crystal & space group & method & remark & result & lab value \\
\hline
Ba$_3$InS$_4$Cl & I4/mcm, No. 140 & HSE06 hybrid DFT & - & lattice constant a 8.406 Å; lattice constant c 14.459 Å & a = 8.361, c = 14.381 Å (296 K, diffraction) \\
full-Heusler Ni$_2$HfSn & - & vdW-DF-cx & - & lattice constant a 6.207 Å & a = 6.237 Å (AlCu2Mn type, powder) \\
L12 FeNi3 & Pm-3m & r²SCAN0 & - & lattice constant a 3.544 Å & a = 3.552 Å (ordered Cu3Au type) \\
delafossite LaCuO2 & R-3m & r2SCAN meta-GGA & - & lattice constant a 3.852 Å; lattice constant c 16.890 Å & a = 3.833, c = 17.092 Å (delafossite) \\
Zn$_2$MoO$_4$(TeO$_3$) & P2$_1$, No. 4 & BEEF-vdW & - & lattice constant a 5.227 Å; lattice constant b 8.815 Å; lattice constant c 7.448 Å; cell angle β 100.37 degrees & - \\
Li$_2$BeF$_4$ & R$\bar{3}$, No. 148 & DFT (PBEsol) & - & lattice constant a 13.334 Å; lattice constant c 8.906 Å & a = 13.281, c = 8.888 Å (X-ray diffraction) \\
Lu5Si3 & P63/mcm & r2SCAN meta-GGA & - & lattice constant a 8.187 Å; lattice constant c 6.130 Å & a = 8.21, c = 6.14 Å (Mn5Si3 type) \\
rock-salt BaTe & Fm-3m & HSE06+D3 & - & lattice constant a 6.908 Å & a = 7 Å (cF8) \\
HfAu2 & I4/mmm & MS2 & - & lattice constant a 3.515 Å; lattice constant c 8.653 Å & a = 3.527, c = 8.663 Å (MoSi2 type) \\
V$_6$O$_{13}$ & C2/m, No. 12 & vdW-DF2 & - & lattice constant a 12.160 Å; lattice constant b 3.715 Å; lattice constant c 10.477 Å; cell angle β 100.77 degrees & a = 11.922, b = 3.68, c = 10.138 Å (on the paper's own axes) \\
rock-salt ScN & Fm$\bar{3}$m, No. 225 & vdW-DF-cx & - & lattice constant a 4.475 Å & a = 4.5 Å (rock salt) \\
Ba$_3$Dy$_2$P$_4$S$_{16}$ & Pbcn, No. 60 & BLYP & - & lattice constant a 19.979 Å; lattice constant b 10.676 Å; lattice constant c 13.086 Å & a = 19.112, b = 10.265, c = 12.602 Å (293 K, diffraction, on the paper's own axes) \\
B2 TmAu & - & vdW-DF-cx & - & lattice constant a 3.501 Å & a = 3.52 Å (diffraction) \\
CsGdZnTe3 & Cmcm & rev-vdW-DF2 & - & lattice constant a 4.417 Å; lattice constant b 16.691 Å; lattice constant c 11.706 Å & a = 4.416, b = 16.715, c = 11.699 Å (153 K, diffraction, on the paper's own axes) \\
Heusler LiPd$_2$Ge & - & r2SCAN meta-GGA & - & lattice constant a 6.029 Å & a = 6.008 Å (Heusler L21, 300 K, powder XRD) \\
tetragonal BaWO$_4$ & - & r2SCAN meta-GGA & - & lattice constant a 5.643 Å; lattice constant c 12.690 Å & a = 5.615, c = 12.733 Å (powder, diffraction) \\
Tl3CuNb2Se12 & P21/c & r²SCAN+D3 & D3 may have made this false & lattice constant a 9.614 Å; lattice constant b 13.313 Å; lattice constant c 16.989 Å; cell angle β 117.89 degrees & - \\
C54 TiSi2 & Fddd & DFT (PBE) & - & lattice constant a 4.805 Å; lattice constant b 8.271 Å; lattice constant c 8.562 Å & a = 4.8, b = 8.268, c = 8.552 Å (diffraction, on the paper's own axes) \\
GdIr2 & Fd-3m & B3LYP & - & lattice constant a 7.659 Å & a = 7.55 Å (diffraction) \\
Sn$_2$Ta$_2$O$_7$ & Fd$\bar{3}$m, No. 227 & vdW-DF-cx & - & lattice constant a 10.624 Å & a = 10.475 Å (pyrochlore, powder) \\
La2S3 & Pnma & DFT (PBE) & - & lattice constant a 7.624 Å; lattice constant b 4.163 Å; lattice constant c 15.892 Å & a = 7.66, b = 4.22, c = 15.95 Å (diffraction, on the paper's own axes) \\
NdB$_6$ & Pm$\bar{3}$m, No. 221 & BLYP & - & lattice constant a 4.164 Å & a = 4.127 Å (CaB6 type) \\
ordoñezite (ZnSb$_2$O$_6$) & - & DFT (PBE) & - & lattice constant a 4.754 Å; lattice constant c 9.416 Å & a = 4.66, c = 9.24 Å (tetragonal) \\
A15 Mo$_3$Si & Pm$\bar{3}$n, No. 223 & HSE06 hybrid DFT & - & lattice constant a 4.856 Å & a = 4.888 Å (A15) \\